Computed values

According to DFT (PBEsol), MoH2 [Fm-3m] has a density of 7.804 g/cm^3, an average nearest-neighbor distance of 1.892 Å, a cell length a of 4.369 Å and an average of the 8 shortest interatomic distances from the Mo site of 1.892 Å.

According to DFT (PBEsol), NiW3 [Pm-3m] has a density of 17.56 g/cm^3, an average nearest-neighbor distance of 2.732 Å, a cell length a of 3.864 Å and an average of the 12 shortest interatomic distances from the W site of 2.732 Å.

At the PET-OMAD-S (machine-learned potential) level, PbCdS2 [P-4m2] shows a cell volume per atom of 29.5 Å^3/atom.

According to DFT (PBEsol), fcc Au (at 6 GPa) has a c44 of 45.23 GPa, a ν_VRH of 0.432, a polycrystalline P-wave velocity of 3.538 km s⁻¹, a transverse sound velocity vt of the polycrystalline aggregate of 1.222 km s⁻¹ and an elastic Debye temperature θD of 162.6 K. When Au (Fm-3m) at ambient pressure is measured, the Poisson's ratio is 0.42 (hard drawn), the longitudinal speed of sound is 3.24 km/s (approximate), the transverse speed of sound is 1200 m/s (293 K, hard-drawn) and the Debye temperature is 165 K (compiled low-temperature limit). When Au (cubic, Fm-3m) at ambient pressure is measured, the C44 is 42 GPa (single crystal, 296.5 K).

At the DFT (PBEsol) level, B2PSb [R3m] (+1.5% uniaxial strain along [0001]) shows a transverse sound velocity vt of the polycrystalline aggregate of 4.691 km s⁻¹ and an elastic Debye temperature θD of 625.7 K.

According to r2SCAN meta-GGA, AlB2-type ZrB2 has a density of states N(E) averaged over approximately EF ± 0.2 eV of 0.100 states/eV per atom, a direction-averaged Drude plasma frequency of 4.544 eV, an in-plane Drude plasma frequency of 4.619 eV, a free-carrier plasma energy in the c direction of 4.390 eV, a mean ρ0 × λ over crystal directions of 22.87 10⁻¹⁶ Ω m² and an in-plane ρλ product of 22.11 10⁻¹⁶ Ω m².

According to SevenNet-l3i5 (machine-learned potential), Cu2O [Pn-3m] (at 4 GPa) has a cell volume per atom of 12.6 Å^3/atom. Experiment gives Cu2O (Pn-3m) at ambient pressure a volume of 12.96 Å³/atom (diffraction).

At the SevenNet-0 (machine-learned potential) level, Ir2P [Fm-3m] shows a ΔEf of -0.41 eV per atom.

At the SCAN level, TiMoC2 [R-3m] (remark: doubtful: it includes the strain energy of another functional's geometry) shows a ΔEf of -0.53 eV per atom.

According to GW (G₀W₀@PBE), rock-salt NaCl [Fm-3m] (+1.5% biaxial strain in the (001) plane) has a calculated electronic band gap of 7.98 eV. Experimentally, unstrained NaCl (Fm-3m) has a band gap of 8.97 eV.

At the DFT (PBEsol) level, V [Im-3m] (at 12 GPa) shows an average distance an electron travels between collisions at 300 K of 1.854 nm.

At the DFT (PBEsol) level, ordered CdTe0.25Se0.75 [Cm] shows a density of 5.694 g/cm^3, an average nearest-neighbor distance of 2.660 Å, a cell length a of 16.18 Å, a lattice parameter b of 4.383 Å, a lattice constant c of 7.570 Å and a β (conventional cell) of 117.9 degrees.

According to DFT (PBEsol), AlAg [P63/mmc] has an elastic Debye temperature θD of 278.9 K.

According to MACE-MPA-0+D3(BJ) (machine-learned potential), perovskite VKF3 [Pm-3m] (remark: not the ground state) has a cell volume per atom of 14.8 Å^3/atom. Measurements on it find a volume of 14.10 Å³/atom (diffraction).

At the DFT-LDA level, InBN2 [P-4m2] (remark: doubtful) shows an average high-frequency dielectric constant of 7.758 and an isotropically averaged refractive index n(λ → ∞) of 2.785.

At the DFT (PBEsol) level, Al6WNb [Cmmm] shows a cell length a of 5.379 Å, a lattice parameter b of 8.412 Å, a lattice constant c of 5.383 Å, a density of 5.981 g/cm^3 and an average nearest-neighbor distance of 2.687 Å.

According to MS2, ordered Si0.5Sn0.5 [P-6m2] (+1.5% biaxial strain in the (0001) plane) has an E_strained − E_unstrained of 5.804 meV/atom and a half-trace of the in-plane stress tensor (compression negative) of 2.255 GPa.

At the DFT (PBEsol) level, alpha-Ti [P63/mmc] shows an in-plane ρλ product of 12.40 10⁻¹⁶ Ω m² and a ρλ along the c-axis of 9.825 10⁻¹⁶ Ω m².

According to DFT (PBEsol), L12 InPt3 (-1.5% biaxial strain in the (001) plane) has an in-plane ρλ product of 9.067 10⁻¹⁶ Ω m², a ρλ along the c-axis of 10.17 10⁻¹⁶ Ω m², an E_strained − E_unstrained of 6.401 meV/atom and a half-trace of the in-plane stress tensor (compression negative) of -4.379 GPa.

According to r2SCAN meta-GGA, zinc-blende CdTe [F-43m] (+1.2% biaxial strain in the (001) plane) has a directionally averaged hole effective mass (harmonic mean) of 0.203 m_0, an E_strained − E_unstrained of 1.214 meV/atom and a half-trace of the in-plane stress tensor (compression negative) of 0.469 GPa. In the lab, unstrained CdTe (F-43m) shows a hole mass of 0.72 mₑ (of the heavy hole).

According to optB88-vdW, beta-ZrNCl (at 4.5 GPa) has a calculated electronic band gap of 1.68 eV. Experimentally, ZrNCl (R-3m) at ambient pressure has a band gap of 3.0 eV.

According to PET-OMAD-S (machine-learned potential), rock-salt CsF [Fm-3m] (at 3 GPa) has a compression modulus of 40 GPa. In experiments on CsF (rock-salt, Fm-3m) at ambient pressure, the bulk modulus is 23.5 GPa.

According to DFT (PBEsol), CaTa2O6 [P-31m] has a total (electronic + ionic) dielectric constant of 20.2. In the lab, CaTa2O6 (phase not stated) shows a static permittivity of 21.2 (ceramic, microwave frequency).

At the DFT (PBEsol) level, AlMo3 [P4/mmm] shows a c44 of 83.72 GPa, a direction-averaged Drude plasma frequency of 4.835 eV, an in-plane Drude plasma frequency of 4.291 eV, a free-carrier plasma energy in the c direction of 5.770 eV, a mean ρ0 × λ over crystal directions of 9.052 10⁻¹⁶ Ω m² and an in-plane ρλ product of 11.26 10⁻¹⁶ Ω m².